DFT results

orthorhombic Y4Sb3Se(010) surface (Cmmm) | r²SCAN (remark: on the Y2SbSe side of (010), next to Y) | r2SCAN energy of NH3 fragments coadsorbed on neighboring sites: -0.74 eV
Pt(CH5N)2(C5H6ON3)2·4H2O (P-1) | r2SCAN+rVV10 | modulus of rigidity (G): 9 GPa | Young modulus: 24 GPa
barite-type BaBeF4 | r²SCAN | crystal elongation from the Wulff construction: 1.05 | equilibrium crystal shape (ECS) flatness: 1.078 | Wulff area fraction of the main facet family: 43 % | surface energy weighted by Wulff facet area fractions: 0.46 J m-2 | E_form (5 nm NP): -3.889 eV per atom | sphericity of the Wulff shape: 0.89
LiSr2ReO6 (I4/m) | HSE | net magnetic moment μ: 0.00 μB per atom
rhombohedral CuGePS (R3m) | r²SCAN | modulus of rigidity (G): 46 GPa | Young modulus: 118 GPa
post-perovskite NaMgF3 | r2SCAN+rVV10 | compression modulus: 75 GPa; vs experimental value: bulk modulus 54 GPa (powder, high-pressure XRD equation of state extrapolated to zero pressure)
trigonal TlSnTe2(10-13) surface (P-3m1) | r2SCAN+rVV10 | specific surface energy: 0.37 J m-2
orthorhombic SrZn2O3 (Cmc2_1) | r²SCAN | density: 5.21 g/cm³ | decomposition energy ΔEd (compound minus competing phases): 23 meV/atom | cohesive energy (E_coh): 4.28 eV per atom